Computed values

Crystal & Symmetry & System & Theory & Result & measured \\
\hline
Ru$_{5}$Pt$_{3}$ & Pmm2 & - & DFT (PBE) & a-axis length 2.755 Å; b-axis lattice constant 4.385 Å; c 9.586 Å; ρ 15.64 g/cc; nearest-neighbor distance averaged over all atoms 2.690 Å; minimum distance from Pt to its nearest neighbors 2.688 Å & - \\
BiPF$_{10}$ & P$\bar{1}$ & - & PBE+D3(BJ) & a-axis length 5.188 Å; b-axis lattice constant 5.362 Å; c 7.370 Å; ρ 3.936 g/cc; nearest-neighbor distance averaged over all atoms 1.789 Å; minimum distance from Bi to its nearest neighbors 1.986 Å & - \\
Cd$_{6}$SSe$_{2}$Te$_{3}$ & P3m1 & - & DFT (PBEsol) & a-axis length 4.405 Å; c 21.60 Å; ρ 5.707 g/cc; nearest-neighbor distance averaged over all atoms 2.646 Å & - \\
Co$_{3}$Fe$_{5}$ & Cmm2 & at 12 GPa & DFT (PBEsol) & a-axis length 2.737 Å; b-axis lattice constant 3.883 Å; c 15.50 Å; ρ 9.191 g/cc; nearest-neighbor distance averaged over all atoms 2.370 Å; average Co-site bond length (12 nearest neighbors) 2.494 Å & - \\
Fe2Ni & I4/mmm & - & DFT (PBE) & a-axis length 2.489 Å; c 11.09 Å; ρ 8.235 g/cc; nearest-neighbor distance averaged over all atoms 2.489 Å & - \\
HfSiS & P4/nmm & -1% biaxial strain in the (001) plane & DFT (PBEsol) & a-axis length 3.468 Å; c 7.968 Å; ρ 8.270 g/cc; nearest-neighbor distance averaged over all atoms 2.558 Å; minimum distance from Hf to its nearest neighbors 2.611 Å; ε$_{zz}$ (z normal to the (001) plane) 0.732 % & unstrained HfSiS (P4/nmm): a = 3.52, c = 8 Å (diffraction) \\
BaHoCo$_{4}$O$_{7}$ & Cmc2$_{1}$ & - & PBE+U & a-axis length 6.395 Å; b-axis lattice constant 10.99 Å; c 10.33 Å & - \\
ordered AlP$_{0.5}$As$_{0.5}$ & P3m1 & -1% uniaxial strain along [0001] & DFT (PBEsol) & a-axis length 3.942 Å; c 6.395 Å; ρ 3.084 g/cc; nearest-neighbor distance averaged over all atoms 2.388 Å; minimum distance from Al to its nearest neighbors 2.366 Å; maximum distance from Al to its first-shell neighbors 2.451 Å & - \\
Bi$_{3}$Sb$_{2}$Te$_{5}$ & R$\bar{3}$m & +1% uniaxial strain along [0001] & DFT (PBEsol) & a-axis length 4.720 Å; c 48.48 Å; ρ 8.034 g/cc; nearest-neighbor distance averaged over all atoms 3.157 Å; minimum distance from Te to its nearest neighbors 3.120 Å; maximum distance from Te to its first-shell neighbors 3.211 Å & - \\
Ni2NBr & P3m1 & at 5 GPa & DFT (PBEsol) & a-axis length 3.200 Å; c 5.968 Å; ρ 6.628 g/cc; nearest-neighbor distance averaged over all atoms 1.946 Å; minimum distance from N to its nearest neighbors 1.734 Å; maximum distance from N to its first-shell neighbors 1.853 Å & - \\
Ti$_{3}$Ta$_{2}$Nb$_{3}$C$_{4}$ & P3m1 & +2.4% biaxial strain in the (0001) plane & DFT (r2SCAN) & a-axis length 3.168 Å; c 19.54 Å; ρ 8.138 g/cc; nearest-neighbor distance averaged over all atoms 2.189 Å; minimum distance from Ta to its nearest neighbors 2.194 Å; maximum distance from Ta to its first-shell neighbors 2.200 Å & - \\
Hf$_{3}$NbO$_{8}$ & Pm$\bar{3}$m & at 3 GPa & DFT (PBEsol) & a-axis length 5.004 Å; ρ 10.02 g/cc; nearest-neighbor distance averaged over all atoms 2.158 Å; minimum distance from O to its nearest neighbors 2.154 Å; maximum distance from O to its first-shell neighbors 2.171 Å; change in cell volume -1.062 % & - \\
ordered Ba$_{0.5}$Sr$_{0.5}$TiO$_{3}$ & P4mm & - & DFT (PBE) & a-axis length 3.957 Å; c 8.176 Å; ρ 5.403 g/cc; nearest-neighbor distance averaged over all atoms 2.076 Å; minimum distance from O to its nearest neighbors 1.810 Å; maximum distance from O to its first-shell neighbors 1.988 Å & - \\
MgSn$_{5}$O$_{6}$ & Cm & +2.4% uniaxial strain along [010] & DFT (PBE) & a-axis length 11.36 Å; b-axis lattice constant 5.612 Å; c 7.387 Å; ρ 5.171 g/cc; nearest-neighbor distance averaged over all atoms 2.152 Å; minimum distance from Sn to its nearest neighbors 2.242 Å & - \\
ordered Sc$_{0.5}$Al$_{0.5}$N & P4/mmm & - & DFT (PBE) & a-axis length 3.063 Å; c 4.352 Å; ρ 4.066 g/cc; nearest-neighbor distance averaged over all atoms 2.166 Å; minimum distance from N to its nearest neighbors 2.166 Å; maximum distance from N to its first-shell neighbors 2.176 Å & - \\
Hf2V3Si & P63/mmc & - & DFT (PBE) & a-axis length 5.125 Å; c 8.520 Å & - \\